{"formula": "α-NiS", "sg": "P63/mmc", "xc": "PBEsol", "volume [Å³ per atom]": 13, "observed": "volume 13.71 Å³/atom (300 K, diffraction)"}
{"formula": "B2 rhodium aluminide", "sg": "Pm-3m", "xc": "PET-OMAD-S (machine-learned potential)", "volume [Å³ per atom]": 13}